Computed values

Compound	Space group	Functional	Average volume per atom [Å³/atom]	expt.
YPtZn intermetallic	I4mm, #107	MACE-MPA-0 (machine-learned potential)	19.8	-
MgAl2O4 spinel	Fd-3m, #227	GGA-PBE	9.7	volume = 9.42 Å³/atom (diffraction)